Calculated properties

| Formula | Symmetry | System | Functional | Remark | Highest zone-center phonon [cm⁻¹] | experimental value |
|---|---|---|---|---|---|---|
| monoclinic Zr2CoSi2 | C2/m | -3% uniaxial strain along [100] | PET-OMat-S (machine-learned potential) | without LO-TO splitting | 413 | - |
| hexagonal calcia (CaO) | P6_3mc | - | DFT-LDA | without LO-TO splitting | 488 | CaO (Fm-3m): highest zone-centre phonon 295 cm⁻¹ (infrared dielectric response) |